First-principles data

Compound, Symmetry, Case, Theory, Remark, Result, experiment
hexagonal NbMoS4, No. 187, -, PBE+D3(BJ), -, theoretical density 4.898 g/cm3; mean NN distance 2.432 Å; cell length a 3.223 Å; c 11.95 Å; mean nearest-neighbour (NN) distance of sulfur for a coordination number of 3 2.432 Å, -
Sn2Si3Ge3, P21, 2 + 2 superlattice, GFN1-xTB (tight binding), -, volume 25.0 Å³ per atom, -
PtSSe, -, "atomically thin sheet, two layers, parallel, S over Pt", HSE, -, calculated band gap E_g 1.42 eV, -
Sb2SSeTe, -, "atomically thin sheet, two layers, parallel, Te over Se", HSE03, doubtful, E_vac − E_CBM 5.57 eV, -
orthorhombic InGaS2, No. 31, -, GGA-PBEsol, -, hole eff. mass (directional harmonic avg.) 0.482 m0, -
triclinic PtRuNi2Si2Ge2, No. 1, 2 + 2 superlattice, PET-OMat-S (machine-learned potential), -, G_H 61.20 GPa; Young's modulus (Voigt–Reuss–Hill average) 162.5 GPa; Poisson's ratio (Hill) 0.328; v_L (polycrystal) 5.148 km s⁻¹; v_t (polycrystal) 2.606 km s⁻¹; Debye temperature derived from elastic moduli 359.5 K, -
hexagonal WMoSe2S2, No. 187, 2 + 2 superlattice, PBE+D3(BJ), -, theoretical density 7.502 g/cm3; mean NN distance 2.469 Å; cell length a 3.214 Å; c 12.42 Å; mean nearest-neighbour (NN) distance of sulfur for a coordination number of 3 2.414 Å; mean nearest-neighbour (NN) distance of selenium for a coordination number of 3 2.523 Å, -
trigonal Ge4S3Se4Te, No. 156, -, r2SCAN+D3(BJ), -, theoretical density 5.166 g/cm3; mean NN distance 2.517 Å; cell length a 3.531 Å; c 24.71 Å; mean nearest-neighbour (NN) distance of germanium for a coordination number of 6 2.544 Å, -
rhombohedral SnCdSeS, No. 166, 4 + 4 superlattice, GGA-PBEsol, -, enthalpy of formation -0.46 eV atom⁻¹, -
tetragonal NiPtFe2, No. 123, 1 + 1 superlattice, MS2, -, total magnetic moment per atom 1.68 μB per atom, -
Mg2SeSO2, R3m, 1 + 1 superlattice, GGA-PBE, doubtful: it includes the strain energy of another functional's geometry, enthalpy of formation -1.12 eV atom⁻¹, -
CuAgIn5Sn, P4mm, 1 + 1 superlattice, r²SCAN, -, volume 22.7 Å³ per atom, -
CsRbSe, P4/mmm, 2 + 2 superlattice, GGA-PBEsol, -, enthalpy of formation -1.07 eV atom⁻¹, -
HfZrNb2N4, Pmc21, 2 + 2 superlattice, GGA-PBE, -, volume 11.3 Å³ per atom, -
monoclinic ZrHfTiPdSi4, No. 6, 2 + 2 superlattice, GGA-PBEsol, -, theoretical density 7.017 g/cm3; mean NN distance 2.513 Å; cell length a 5.103 Å; unit cell dimension b 3.723 Å; c 13.37 Å; β (conventional cell) 91.87 °, -
trigonal CoNiTe4, No. 164, 1 + 1 superlattice, GGA-PBEsol, -, volume 21.7 Å³ per atom, -
cubic Pd, No. 225, -, AM05, -, volume 14.6 Å³ per atom, volume 14.71 Å³/atom (diffraction)
monoclinic HfZrSiGeO8, No. 3, 2 + 2 superlattice, GGA-PBEsol, doubtful, average electron effective mass 2.05 m0, -
rhombohedral Hg2PbGeO6, No. 148, 1 + 1 superlattice, GGA-PBEsol, -, theoretical density 10.45 g/cm3; mean NN distance 2.008 Å; cell length a 5.573 Å; c 13.77 Å; mean nearest-neighbour (NN) distance of lead for a coordination number of 6 2.199 Å; mean nearest-neighbour (NN) distance of germanium for a coordination number of 6 1.924 Å, -
monoclinic LiGaSeS, No. 13, 2 + 2 superlattice, GGA-PBEsol, -, enthalpy of formation -0.86 eV atom⁻¹, -
monoclinic HfZrCoP, No. 6, 1 + 1 superlattice, WC, -, DOS within ~0.4 eV of E_F 0.793 states/eV per atom, -
rhombohedral HgZnTeSe, No. 160, -, SevenNet-l3i5 (machine-learned potential), -, enthalpy of formation -0.33 eV atom⁻¹, -
MoN, P63/mmc, -, GGA-PBEsol, -, cell length a 2.833 Å; c 11.31 Å; theoretical density 9.291 g/cm3; mean NN distance 2.147 Å; mean nearest-neighbour (NN) distance of molybdenum for a coordination number of 6 2.162 Å, MoN (hexagonal): density 9.2 g/cm³ (298 K)
CdBr2, -, "atomically thin sheet, two layers, parallel, Br over Br", HSE, -, valence band maximum below the vacuum level 8.04 eV, -